Simulation summary

At the PBEsol+D3(BJ) level, the strontium lead oxide SrPbO₃ (I4/mcm) (on the lattice of BaPbO3) (remark: doubtful: the gap is so narrow that the bands may be crossed or inverted) shows a theoretical smallest direct gap of 0.109 eV. As measured, unstrained SrPbO3 (Pnma) has a band gap of 1.76 eV (optical).
At the SevenNet-0 (machine-learned potential) level, VPd₃Ni₂SiGe₂ (Pm) (-2.4% biaxial strain in the (001) plane) (remark: doubtful: it relaxed to a cell whose proportions differ from the given one's by over 8%) shows a volume of 13.7 Å³/atom.
At the GLLB-SC level, the tantalum vanadium oxide Ta₃VO₁₀ (Pm) shows a theoretical band gap of 2.94 eV.
At the GGA-PBE level, rock-salt VN shows a volume of 8.8 Å³/atom. Measurements on it find a volume of 8.77 Å³/atom (diffraction).
At the GGA-PBE level, Fe2AsBr (P-6m2) shows a density of states within about 0.2 eV of the Fermi level of 1.052 states/eV per atom, a mean Fermi velocity of 2.192 10⁵ m/s, a spin polarisation near the Fermi level of -34.42 % and a largest spin moment on one atom of 2.298 μB.
According to PET-OMat-S (machine-learned potential), the palladium lithium silver hydride Pd₂LiAg₃H₄ (Amm2) has an energy of formation of -0.06 eV/atom.
According to GGA-PBEsol, B2 LaHg has a density of states within about 0.2 eV of the Fermi level of 1.385 states/eV per atom, a mean Fermi velocity of 3.487 10⁵ m/s, a shear modulus (Hill average) of 16.74 GPa, a Young's modulus (Hill average) of 45.77 GPa, an elastic constant C11 of 68.45 GPa and an elastic constant C12 of 52.04 GPa.
At the GGA-PBE level, the gallium aluminum antimonide Ga₂AlSb₃ (Imm2) (+3% uniaxial strain along [100], other dimensions held) shows an energy relative to the unstrained cell of 6.715 meV/atom and a uniaxial stress, positive in tension of 2.370 GPa.
According to GGA-PBEsol, zinc-blende CdS (-1% biaxial strain in the (110) plane) has a density of 4.883 g/cm³, a mean distance to the nearest neighbour of 2.516 Å, a shortest distance from Cd to its first shell of neighbours of 2.516 Å, a longest distance from Cd to its first shell of neighbours of 2.520 Å and a strain normal to the (110) plane of 1.048 %. As measured, unstrained CdS (cubic, F-43m) has a density of 4.82 g/cm³.
At the PET-OMat-S (machine-learned potential) level, VSiC₂ (Pm) (remark: without LO-TO splitting) shows a top optical phonon of 944 cm-1.
At the GGA-PBEsol level, RhAl₂ intermetallic (P4/mmm) shows a density of 5.241 g/cm³, a mean distance to the nearest neighbour of 2.530 Å, a lattice constant a of 4.229 Å, a lattice constant c of 2.779 Å and a mean distance from the Rh site to its 10 nearest neighbours of 2.580 Å.
At the RPBE level, the sodium lithium phosphide Na₃Li₃P₂ (P3m1) shows an energy of formation of -0.45 eV/atom.
According to SevenNet-l3i5 (machine-learned potential), BaSrRu2O6 (P4/mmm) (-4.5% biaxial strain in the (001) plane, other dimensions held) has an energy relative to the unstrained cell of 65.53 meV/atom and a mean in-plane stress, positive in tension of -19.29 GPa.
At the SevenNet-0 (machine-learned potential) level, MgHg₂S₂Se (P3m1) shows a bulk modulus of 44 GPa.
According to GFN1-xTB (tight binding), GeSi₁₁ (Pmm2) (+3% uniaxial strain along [010], other dimensions held) has a hole mass (harmonic mean over directions) of 0.300 m_e, an energy relative to the unstrained cell of 8.757 meV/atom and a uniaxial stress, positive in tension of 4.055 GPa.
According to GGA-PBE, CuPt-ordered GaAlAs₂ (R3m) (+3% uniaxial strain along [1-100], other dimensions held) has a lowest optical phonon at the zone centre (negative if imaginary) of 66.25 cm⁻¹.